{"compound": "trigonal ordered AlTe₀.₂₅Se₀.₅S₀.₂₅", "space_group": "P3m1, #156", "system": "substitutional Sb impurity at the Se site (SbSe) (site 1 of 2), 1 in 8", "method": "MACE-MPA-0+D3(BJ) (machine-learned potential)", "substitution energy [eV]": 1.79}
{"compound": "orthorhombic ordered Ge₀.₅Si₀.₅O₂", "space_group": "Pmn2₁, #31", "method": "GGA-PBEsol", "lattice constant a [Å]": 2.785, "lattice constant b [Å]": 8.649, "lattice constant c [Å]": 4.301}
{"compound": "rhombohedral ordered Mg₀.₅Zn₀.₅Se", "space_group": "R3m, #160", "method": "GGA-PBE", "hole mass (harmonic mean over directions) [m_e]": 0.323}
{"compound": "orthorhombic tungsten diphosphide", "system": "(010) facet, 16.8 Å film", "method": "rev-vdW-DF2", "density of states within about 0.2 eV of the Fermi level [states/eV per atom]": 0.332}
{"compound": "trigonal Cd₆S₃SeTe₂", "space_group": "P3m1, #156", "system": "substitutional P impurity at the Te site (PTe) (site 1 of 2), 1 in 6", "method": "r2SCAN+D3(BJ)", "remark": "doubtful", "net spin moment of the cell [μB]": 0.460, "largest spin moment on one atom [μB]": 0.056}
{"compound": "LaNiGa2", "space_group": "Cmmm", "system": "(100) surface, 6.4 Å film", "method": "GGA-PBE", "work function [eV]": 3.63}
{"compound": "monoclinic YSc₄Ga₂N₇", "space_group": "Cm, #8", "method": "GGA-PBEsol", "volume [Å³/atom]": 11.4}
{"compound": "simple cubic Ge", "space_group": "Pm-3m", "system": "neutral Ge interstitial, 32-atom cell", "method": "GGA-PBE", "density of states within about 0.4 eV of the Fermi level [states/eV per atom]": 0.444}
{"compound": "AuAg", "space_group": "P-6m2", "system": "(11-20) surface, 5.7 Å film", "method": "GGA-PBE", "work function [eV]": 4.52}
{"compound": "cubic Si₇C", "space_group": "P4̄3m, #215", "system": "substitutional N impurity at the Si site (NSi) (next to 1 C), 1 in 28", "method": "GGA-PBEsol", "lattice constant a [Å]": 5.136, "mean distance from the doped site to its nearest neighbour [Å]": 1.783, "change in volume per atom [%]": -1.879}
{"compound": "RbYOS", "space_group": "Pmm2", "system": "P substituting for S, 1 in 8", "method": "GGA-PBEsol", "substitution energy [eV]": 2.69}
{"compound": "trigonal PtNi₂Cu₂Al₅", "space_group": "P3m1, #156", "system": "(112̄0) facet, 7.9 Å film", "method": "GGA-PBE", "density of states within about 0.2 eV of the Fermi level [states/eV per atom]": 0.389}
{"compound": "rhombohedral RuAl (ruthenium aluminide)", "space_group": "R3̄m, #166", "measured": "RuAl (Pm-3m): volume 13.39 Å³/atom (diffraction)", "method": "GGA-PBE", "volume [Å³/atom]": 13.5}
{"compound": "orthorhombic TiTaAl₆", "space_group": "Cmmm, #65", "system": "neutral missing Al atom (VAl) (site 3 of 3), 32-atom cell", "method": "GGA-PBE", "density of states within about 0.4 eV of the Fermi level [states/eV per atom]": 0.420}
{"compound": "YScPt2Bi2", "space_group": "P-4m2", "method": "HSE", "remark": "doubtful: it includes the strain energy of another functional's geometry", "energy of mixing from YPtBi and ScPtBi in the F-43m structure [meV/atom]": 8.552}
{"compound": "monoclinic ordered GeS₀.₅Te₀.₅", "space_group": "Cm, #8", "system": "(010) facet, 8.0 Å film", "method": "HSE", "calculated band gap [eV]": 1.21}